| crystal | symmetry | case | theory | result | experiment |
|---|---|---|---|---|---|
| ZnTe | - | +2.25% biaxial (111) strain at constant perpendicular cell length | DFT (r2SCAN) | calculated smallest direct gap 1.491 eV | unstrained ZnTe (zincblende, F-43m): band gap 2.3 eV |
| cubic Li3N | Pm-3m | +2% uniaxial deformation along [001], cell otherwise fixed | DD-r²SCANH | calculated smallest direct gap 3.075 eV | - |
| BiIn2LaTe6 | Cm | - | rev-vdW-DF2 | calculated smallest direct gap 0.608 eV | - |
| monoclinic AgCuLa2Zn2P4 | Cm | - | hybrid DFT (HSE06) | calculated smallest direct gap 0.673 eV | - |
| rhombohedral Sr2AsI | R-3m | - | evGW0@r²SCAN | calculated smallest direct gap 2.826 eV | - |
| monoclinic BiLaCa2O6 | C2/m | - | WC | calculated smallest direct gap 1.822 eV | - |
| hexagonal ScCaKF6 | P-6 | - | DFT-PBEsol | calculated smallest direct gap 6.213 eV | - |
| InGa3AlN5 | R3m | -0.8% biaxial strain in the (0001) plane | HISS | calculated smallest direct gap 2.847 eV; energy relative to the unstrained cell 2.141 meV/atom; mean in-plane stress, positive in tension -3.704 GPa | - |
| tetragonal Cd2MgS3 | I-4m2 | uniaxial [001] strain of +1.5% | DFT-PBEsol | calculated smallest direct gap 1.615 eV | - |
| ceria (CeO2) | - | -4.5% biaxial (110) strain at constant perpendicular cell length | hybrid DFT (HSE06) | calculated smallest direct gap 4.034 eV | unstrained CeO2 (cubic fluorite, Fm-3m): smallest direct gap 3.27 eV (powder, UV-vis absorption) |
| tetragonal NbSrNO2 | P4mm | +1.5% shear, axes [100] and [001] | optB88-vdW | calculated smallest direct gap 1.552 eV | unstrained NbSrNO2 (perovskite, I4/mcm): band gap 1.8 eV (powder, UV-vis diffuse reflectance spectroscopy) |
| Sc3InN4 | Pm-3m | at 5 GPa | optB86b-vdW | calculated smallest direct gap 0.692 eV | - |
| tetragonal ordered Ge0.2Si0.8 | I-4m2 | pressurized to 1.5 GPa | hybrid DFT (HSE06) | calculated smallest direct gap 1.030 eV | - |
| orthorhombic Zn2HgSeTe2 | Imm2 | - | hybrid DFT (HSE06) | calculated smallest direct gap 1.274 eV | - |
| hexagonal ordered Si0.5Sn0.5 | P63mc | pressurized to 4 GPa | GW (G₀W₀@PBE) | calculated smallest direct gap 0.775 eV | - |
| ZrPtS3Te | P3m1 | -0.5% biaxial strain in the (0001) plane | HSE06+D3(BJ) | calculated smallest direct gap 0.941 eV; energy relative to the unstrained cell 0.580 meV/atom; mean in-plane stress, positive in tension -0.852 GPa | - |